TlGaSeTe (P-3m1), two-dimensional crystal, 2-layer / PBE+D3 / WF 4.59 eV
PdNiGe2 (Pmn21), (100) surface, 5.3 Å film / PBE / WF 4.22 eV
Pb, slab model of the (001) surface, ~7 Å thick, outermost Pb replaced by Bi / PBEsol / WF 4.50 eV
rhombohedral ZnIn2S4 (R3m), two-dimensional crystal, 1L / LDA (remark: doubtful) / WF 6.73 eV
(100) NaFeAs surface (P4/nmm), film 7.9 angstroms in thickness / PBE / WF 3.22 eV; vs expt.: NaFeAs (P4/nmm): work function 2.45 eV (on the (001) face, by laser photoemission, on a cleaved crystal)
3R-NbS2 (R3m), two-dimensional crystal, 3-layer / rev-vdW-DF2 / WF 6.32 eV
(11-20) Ru2N surface (R-3m), film 4.1 angstroms in thickness / r2SCAN / WF 5.22 eV
Pd3PtTe4, slab model of the (10-10) surface, approximately 7 Å thick / r2SCAN+D3(BJ)-ATM / WF 4.80 eV
NiCu5 (C2/m), (010) surface, 5.4 Å film / PBE / WF 4.70 eV
(001) Ti2CN surface (Pmmn), film 12.0 angstroms in thickness / PBE / WF 3.76 eV
TaMo4, (0001) film, about 14 Å thick ({111} on the underlying cubic axes), with Nb for the outermost Mo / PBEsol / WF 3.57 eV
(10-10) Ta2VC3 surface (P-3m1), film 5.4 angstroms in thickness / PBE / WF 4.21 eV
(11-20) TiTaCN surface (R3m), film 6.1 angstroms in thickness / PBEsol / WF 3.90 eV
AuAg (R-3m), (11-20) surface, 5.7 Å film / vdW-DF / WF 4.38 eV
(001) delta-TiN surface, film 6.4 angstroms in thickness / PBE / WF 2.87 eV; vs expt.: TiN (Fm-3m): work function 4.6 eV
(010) FeCoB2 surface (Amm2), film 8.6 angstroms in thickness / r2SCAN+rVV10 (remark: doubtful) / WF 4.60 eV
(001) FeB surface (Pnma), film 5.9 angstroms in thickness / PBEsol / WF 4.82 eV; vs expt.: FeB (Pnma): work function 3.6 eV
(110) RuAl2 surface (I4/mmm), film 13.4 angstroms in thickness / PBEsol / WF 4.48 eV
TaAs (I41md), (110) surface, 3.6 Å film / PBE / WF 4.29 eV
ZrSeTe (P3m1), sheet, 3 layers / PBE+D3(BJ) (remark: doubtful) / WF 4.88 eV
(001) Ta6Mo surface (C2/m), film 7.2 angstroms in thickness / r2SCAN / WF 3.75 eV
TaNb2P3 (P-6m2), (11-20) surface, 10.0 Å film / r2SCAN / WF 4.04 eV
(110) chalcopyrite ZnSnSb2 surface, film 6.7 angstroms in thickness / PBEsol / WF 4.72 eV
(100) YRu2P2 surface (I4/mmm), film 10.0 angstroms in thickness / r2SCAN+SOC / WF 4.18 eV
2H graphite (C), two-dimensional crystal, 5-layer / optB88-vdW (remark: doubtful) / WF 4.42 eV; vs expt.: C (graphene monolayer, P63/mmc): work function 4.4 eV (monolayer, UPS)
(010) PtPdGeSi surface (P21/m), film 3.6 angstroms in thickness / r2SCAN / WF 4.84 eV
(11-20) GaSe surface (P63/mmc), film 5.8 angstroms in thickness / AM05 / WF 4.95 eV; vs expt.: GaSe (P-6m2): work function 5.2 eV (ultraviolet photoemission in ultrahigh vacuum)
(0001) rhombohedral Sb surface (R-3m), film 7.4 angstroms in thickness / r2SCAN / WF 4.33 eV; vs expt.: Sb (rhombohedral, R-3m): work function 4.6 eV
(100) ordered Zr0.5Ti0.5Si surface (Pmn21), film 7.4 angstroms in thickness / LDA / WF 3.98 eV
Au, (111) film, about 7 Å thick, with Fe for the outermost Au / MS2 / WF 4.49 eV
(100) TiNbO4 surface (Cmmm), film 9.9 angstroms in thickness / LDA / WF 5.29 eV
(10-10) Zr2CN surface (R-3m), film 3.8 angstroms in thickness / r2SCAN / WF 2.43 eV